Computed values

formula	symmetry	case	functional	remark	result	lab value
ZrSO5	Pnma	-	DFT-PBE	doubtful	harmonic mean of the directional hole effective masses 1.742 m₀	-
IrCo2NiAl4	Pmm2, No. 25	-	SevenNet-l3i5 (machine-learned potential)	-	G_VRH 65.32 GPa; isotropic Young's modulus in the Voigt–Reuss–Hill (VRH) scheme 176.2 GPa; VRH Poisson's ratio 0.349; polycrystalline longitudinal sound velocity 5.932 km/s; shear sound speed (polycrystalline) 2.859 km/s; Debye temperature ΘD from the average sound velocity 413.6 K	-
β-gallium oxide	-	-	MS2	doubtful: it includes the strain energy of another functional's geometry	formation energy from the elements -1.84 eV per atom	formation enthalpy -1083.3 kJ/mol (298 K)
LaAu	Cmcm, No. 63	at 0.5 GPa	SevenNet-l3i5 (machine-learned potential)	-	lowest zone-center optical phonon frequency (negative if imaginary) 39.63 cm-1	-
ordered WS1.25Te0.75	Pm, No. 6	at 3 GPa	DFT (LDA)	-	CBM effective mass 0.42 m₀	-
CsCl-type NiMn	-	+1% biaxial strain in the (001) plane	PET-OMat-S (machine-learned potential)	-	volume 12.4 Å³ per atom	unstrained NiMn (Pm-3m): volume 13.23 Å³/atom (diffraction)
SiO2	Pna21	+1.5% biaxial strain in the (001) plane	Vashishta (force field)	-	strain energy Es 1.144 meV/atom; average in-plane stress (tensile positive) 0.812 GPa	-
Sc2LaAlO6	R3	on the lattice of Sc2InAlO6	DFT-PBEsol	-	calculated minimum direct band gap 4.405 eV	-
H2InFeO4	Pm, No. 6	-	DFT-HSE06	-	largest atomic spin magnetic moment 4.186 μ_B	-
AuSbSSe	Amm2, No. 38	-	DFT-PBE	-	volume 22.6 Å³ per atom	-
Hf5Co4Ni	P4/mmm, No. 123	+1% biaxial strain in the (001) plane	DFT-PBE	-	calculated band-gap energy 0.00 eV	-
ordered Mg0.25Cd0.25Zn0.5O	P1, No. 1	P1 order with 60% unlike pairs	DFT-PBE	-	theoretical density 5.144 g/cm³; mean nearest-neighbour distance 2.016 Å; lattice parameter a 6.376 Å; unit-cell parameter b 6.756 Å; cell length c 7.984 Å	-